DFT results

K8SnSb4 (Fd-3m)
functional: hybrid DFT (HSE06)
theoretical Eg (direct): 0.85 eV
theoretical E_gap with SO coupling: 0.66 eV

monoclinic K4Ti9O20 (potassium titanium oxide) (C2, no. 5)
functional: r²SCAN+U
theoretical Eg (direct): 3.58 eV

monoclinic Mg1 Ni1 O7 P2 (C2, no. 5)
functional: r²SCAN+U
theoretical Eg (direct): 4.47 eV

trigonal As1 Be1 Ga1 Te1 (P3m1, no. 156)
functional: r²SCAN+rVV10
theoretical Eg (direct): 0.72 eV

rhombohedral AgBe3AlO5 (silver beryllium aluminum oxide) (R3m, no. 160)
functional: hybrid DFT (HSE06)
theoretical Eg (direct): 4.06 eV

Zn4Al12GeN2O27 (P-1)
functional: r²SCAN+rVV10
theoretical Eg (direct): 1.41 eV

monoclinic RbLuF4 (rubidium lutetium fluoride) (P21/m, no. 11)
functional: hybrid DFT (HSE06)
theoretical Eg (direct): 8.73 eV

zinc-blende SnC (F-43m)
functional: HSE06+D3
theoretical Eg (direct): 1.80 eV
theoretical E_gap with SO coupling: 1.78 eV
ρ_calc: 7.01 g/cm³
E_hull (compound itself excluded from the hull): 716 meV atom⁻¹

tetragonal Br2 Cd1 Cs1 I1 (P4/mmm, no. 123)
functional: DFT (r2SCAN)
theoretical Eg (direct): 1.26 eV

tetragonal B4 Be2 Ge1 O28 Si5 Sr8 (P-4, no. 81)
functional: hybrid DFT (HSE06)
theoretical Eg (direct): 6.52 eV

tetragonal MgBe2Cl6 (magnesium beryllium chloride) (I-42d, no. 122)
functional: hybrid DFT (HSE06)
theoretical Eg (direct): 7.44 eV
ρ_calc: 1.89 g/cm³
E_hull (compound itself excluded from the hull): 49 meV atom⁻¹

InAl4N5 (P21)
functional: hybrid DFT (HSE06)
theoretical Eg (direct): 4.21 eV
theoretical E_gap with SO coupling: 4.21 eV
ρ_calc: 4.33 g/cm³
E_hull (compound itself excluded from the hull): 33 meV atom⁻¹
measured: Al0.8In0.2N (alloy, P63mc): band gap 4.24 eV (film, along c, 300 K, spectroscopic ellipsometry), band gap 4.44 eV (film, in the basal plane, 300 K, spectroscopic ellipsometry)

tetradymite-type Sb2Te2Se (R-3m, no. 166)
functional: hybrid DFT (HSE06)
theoretical Eg (direct): 0.35 eV
measured: band gap 0.34 eV (296 K, optical transmission)

HgZnSe2 (P4122)
functional: hybrid DFT (HSE06)
theoretical Eg (direct): 2.06 eV

CsGaSi7Te12 (P1)
functional: DFT-PBEsol
theoretical Eg (direct): 1.76 eV
theoretical E_gap with SO coupling: 1.65 eV

trigonal NaAgTa2N4 (sodium silver tantalum nitride) (P-3m1, no. 164)
functional: hybrid DFT (HSE06)
theoretical Eg (direct): 2.59 eV
theoretical E_gap with SO coupling: 2.02 eV
ρ_calc: 9.00 g/cm³
E_hull (compound itself excluded from the hull): 130 meV atom⁻¹

orthorhombic tellurium(IV) oxide (Pbcn, no. 60)
functional: HSE06+D3
theoretical Eg (direct): 4.09 eV
ρ_calc: 5.38 g/cm³
E_hull (compound itself excluded from the hull): 38 meV atom⁻¹
measured: TeO2 (P41212): density 5.9 g/cm³; TeO2 (alpha-TeO2 (paratellurite), P41212): smallest direct gap 3.79 eV (powder, diffuse reflectance spectroscopy)

tetragonal Tl4OsO5 (thallium osmium oxide) (I4, no. 79)
functional: hybrid DFT (HSE06)
theoretical Eg (direct): 1.36 eV

Ga9Sb13 (Amm2)
functional: hybrid DFT (HSE06)
theoretical Eg (direct): 1.24 eV

cubic MgNiO2 (magnesium nickel oxide) (Fd-3m, no. 227)
functional: r²SCAN+U
theoretical Eg (direct): 4.07 eV

cubic copper vanadium selenide (P-43m, no. 215)
functional: hybrid DFT (HSE06)
theoretical Eg (direct): 2.00 eV
theoretical E_gap with SO coupling: 1.68 eV

GeSi (R-3m)
functional: hybrid DFT (HSE06)
theoretical Eg (direct): 1.57 eV

tetragonal ordered Mg0.2Zn0.8O (I-4, no. 82)
functional: hybrid DFT (HSE06)
theoretical Eg (direct): 2.93 eV
measured: Mg0.2Zn0.8O (alloy, Fm-3m): smallest direct gap 4.73 eV (film, abstract says band gap)

monoclinic AgBi3O6 (silver bismuth oxide) (P21/c, no. 14)
functional: hybrid DFT (HSE06)
theoretical Eg (direct): 2.62 eV
theoretical E_gap with SO coupling: 2.46 eV

orthorhombic As1 B4 P3 (Pmn21, no. 31)
functional: hybrid DFT (HSE06)
theoretical Eg (direct): 1.82 eV
ρ_calc: 3.64 g/cm³

orthorhombic MgCoCrS4 (magnesium cobalt chromium sulfide) (Imma, no. 74)
functional: hybrid DFT (HSE06)
theoretical Eg (direct): 1.99 eV

tetragonal Sr4PtAs2 (strontium platinum arsenide) (I-42d, no. 122)
functional: hybrid DFT (HSE06)
theoretical Eg (direct): 1.62 eV
ρ_calc: 5.53 g/cm³
E_hull (compound itself excluded from the hull): 27 meV atom⁻¹

triclinic Hf2 N2 O1 (P1, no. 1)
functional: hybrid DFT (HSE06)
theoretical Eg (direct): 3.29 eV
ρ_calc: 10.48 g/cm³
E_hull (compound itself excluded from the hull): 8 meV atom⁻¹

AcSiBO5 (Pc), no spin
functional: hybrid DFT (HSE06)
theoretical Eg (direct): 6.65 eV
ρ_calc: 6.01 g/cm³

CaSn4Te5 (I4/m)
functional: hybrid DFT (HSE06)
theoretical Eg (direct): 0.95 eV

trigonal Pb4La4Ti7O24 (lead lanthanum titanium oxide) (P-3, no. 147)
functional: r²SCANh
theoretical Eg (direct): 3.50 eV
theoretical E_gap with SO coupling: 3.40 eV
ρ_calc: 7.31 g/cm³
E_hull (compound itself excluded from the hull): 31 meV atom⁻¹

orthorhombic silver(I) nitrate (P212121, no. 19)
functional: HSE06+D3
theoretical Eg (direct): 4.35 eV
ρ_calc: 4.32 g/cm³
E_hull (compound itself excluded from the hull): 12 meV atom⁻¹
measured: AgNO3 (Pbca): density 4.35 g/cm³ (298 K)